Calculated properties

Crystal, Symmetry, System, Theory, Remark, Highest optical phonon frequency at Γ [1/cm], experimental value
ordered Zn0.5Cd0.5O, P4/mmm, "uniaxial ε_[001] = +3.6%, ε⊥ = 0", PBEsol, without LO-TO splitting, 400, -
Nb3Au, Pm-3n, "+1% biaxial strain in the (110) plane, other dimensions held", PET-MAD-S 1.6 (machine-learned potential), without LO-TO splitting, 263, -
In2Ga3AlSb6, P3m1, -, PET-MAD-S 1.6 (machine-learned potential), without LO-TO splitting, 316, -
FeB-type TiSi, Pnma, -0.5% biaxial strain in the (001) plane, PBEsol, without LO-TO splitting, 472, -
Rh2GaGe, Fm-3m, -, PET-OMat-S (machine-learned potential), without LO-TO splitting, 185, -
Al2Ti6O, P-3m1, -, PBEsol, without LO-TO splitting, 497, -
HgCd2S2Te, Imm2, "+3% equibiaxial strain in (010), other strain components zero", r2SCAN, without LO-TO splitting, 248, -
InAg2Au3, P-6m2, +1.5% shear deformation between [11-20] and [0001], PET-OMAD-S (machine-learned potential), without LO-TO splitting, 167, -
hexagonal close-packed Ir, -, -, r2SCAN, without LO-TO splitting, 199, -
WGe5C6, C222, -, r2SCAN, without LO-TO splitting, 770, -
kesterite-type SnZnCu2Se4, -, +4.5% shear deformation between [110] and [001], PBEsol, without LO-TO splitting, 224, "unstrained SnZnCu2Se4 (I-4): highest zone-centre phonon 236 cm⁻¹ (powder, Raman)"
ordered In0.5Ga0.5As, Cm, -, SG4, without LO-TO splitting, 249, -
AlCuBr4, I-4, at the lattice parameters of CuAlCl4, LDA, without LO-TO splitting, 417, -
AlAu2, Cmc2_1, -, PBEsol, without LO-TO splitting, 271, -
Cd3ZnS3Te, Pm, -, Stillinger-Weber (force field), without LO-TO splitting, 427, -
NaAgAl2S4, I-4, -, HISS, without LO-TO splitting, 457, -
RbKZn2P2, P-3m1, -, PBEsol, without LO-TO splitting, 323, -
In7PSb6, I-4m2, -, PBEsol, without LO-TO splitting, 265, -
AlIn3P2Sb2, P3m1, at the lattice parameters of Ga3AlP2Sb2, PBEsol, without LO-TO splitting, 458, -
RuOsCaO6, P312, -, r2SCAN, "doubtful: the cells may be in different spin or electronic states, so their differences needn't come from the stated change; without LO-TO splitting", 649, -
NbCsCl6, R-3, at 4 GPa, HSE06, without LO-TO splitting, 388, -
Hf3Te2, I4/mmm, -, r2SCAN+D3(BJ), without LO-TO splitting, 175, -
In2MgSe4, I-42m, -, PBEsol, without LO-TO splitting, 282, -
Sr4AsBiO, I4mm, at the lattice parameters of Sr4PBiO, PBEsol, without LO-TO splitting, 317, -